DFT results

We ran HSE06+D3 on HI3 (P21/m) and found that its computed smallest direct gap is 1.829 eV. We ran WC on diplatinum silicide (Pt₂Si) (P6₃/mmc, No. 194) (remark: doubtful: it includes the strain energy of another functional's geometry) and found that its formation energy is -0.47 eV per atom. Experiment gives Pt2Si (I4/mmm) a formation enthalpy of -0.64 eV/atom (298.15 K, calorimetry). When Rh₂CaO₆ (P3̄1m, No. 162) is calculated with SevenNet-0 (machine-learned potential), the bulk modulus is 84 GPa. When C₂HgN₂ (I4̄2d, No. 122) (at 6 GPa) is calculated with r2SCAN+D3(BJ), the hole mass (harmonic mean over directions) is 2.532 m_e. When GeFe2O4 (Fd-3m) is calculated with PBEsol, the density of states within about 0.4 eV of the Fermi level is 0.461 states/eV per atom, the spin polarisation near the Fermi level is -98.94 % and the largest spin moment on one atom is 3.560 μB. Measurements on it find an ordered moment of 4.05 μB (for Fe, the largest amplitude of a modulated moment, at 1.8 K, by neutron diffraction, on a powder). When C₆H₁₄Cl₄CoP₂ (P2₁/c, No. 14) is calculated with PBEsol+DMFT, the computed band gap is 4.51 eV. We ran r2SCAN on Pd₂SrAsP₃ (Imm2, No. 44) (ε_biax = -0.8% in the (010) plane) and found that its computed band gap is 0.00 eV. We ran HSE06 on Ba2PbMoO6 (I4/m) and found that its volume is 15.9 Å³ per atom. When Sr₂Ca₂AsBiO (I4mm, No. 107) (under biaxial strain of +3% in the (110) plane, other dimensions fixed) is calculated with r2SCAN (remark: doubtful), the extinction coefficient at 589 nm is 0.312. We ran optB88-vdW on Pb₂SbTe₂Se (Pm, No. 6) and found that its volume is 35.3 Å³ per atom. We ran LDA on COS (R3m) and found that its electron effective mass is 1.26 electron masses. We ran PBEsol on CoIrScGe (F4̄3m, No. 216) (cell parameters taken from ScIrCoSn) and found that its magnetic moment is 0.26 μB per atom.